| compound | space group | functional | remark | bulk modulus B [GPa] | experiment |
|---|---|---|---|---|---|
| MgSnSi2O7 | C2 | SevenNet-0 (machine-learned potential) | - | 142 | - |
| LiCrTe2 | P-3m1 | PET-OMat-S (machine-learned potential) | - | 43 | - |
| CTe2 | Pa-3 | rVV10 | - | 11 | - |
| ZnPb2S2Se | C2 | GGA-PBEsol | - | 51 | - |
| Ta4CdC2As | P-6m2 | SevenNet-0 (machine-learned potential) | - | 176 | - |
| Co2NiPtAl4 | Pmm2 | HSE | doubtful | 166 | - |
| KMn2Cl7 | Cmmm | GGA-PBEsol | not the ground state | 10 | - |
| Hf5Se4 | I4/m | GGA-PBEsol | - | 97 | - |
| B3 beryllium selenide | - | r²SCAN | - | 80 | bulk modulus = 92.2 GPa (zinc blende (B3), powder, 300 K) |
| Fe6SnGe | P4/mmm | MACE-MPA-0 (machine-learned potential) | - | 152 | - |
| zinc-blende gallium nitride | - | r²SCAN | - | 196 | GaN (hexagonal, P63mc): bulk modulus = 210 GPa (Voigt average of measured single-crystal stiffnesses) |
| KCoGaF6 | P312 | PET-OMat-S (machine-learned potential) | - | 36 | - |
| In8N7Sb | P-4m2 | GGA-PBEsol | - | 111 | - |
| Rb2Ag2TiSe4 | C222 | PET-MAD-S 1.6 (machine-learned potential) | - | 24 | - |
| ScMo2B6 | P6/mmm | GGA-PBEsol | - | 281 | - |
| CsHN2MoO9 | P21/c | r²SCAN | - | 9 | - |
| Y2HfCu6 | P6/mmm | PET-OMat-S (machine-learned potential) | - | 89 | - |
| TiV2TaC4 | P2/m | PET-OMat-S (machine-learned potential) | - | 280 | - |
| CoTaMo4 | Cmmm | EAM (force field) | - | 214 | - |
| V2Mn3Au | P63/mmc | GGA-PBEsol | - | 246 | - |
| AuPbBi | Fddd | MACE-MPA-0 (machine-learned potential) | - | 56 | - |
| Sc4RuNi2Zn | R-3m | GGA-PBEsol | - | 115 | - |
| UAsS | P4/nmm | r²SCAN | doubtful | 88 | bulk modulus = 105 GPa (high-pressure energy-dispersive X-ray diffraction) |
| Mn4CrSi3 | I4/mcm | SevenNet-0 (machine-learned potential) | - | 157 | - |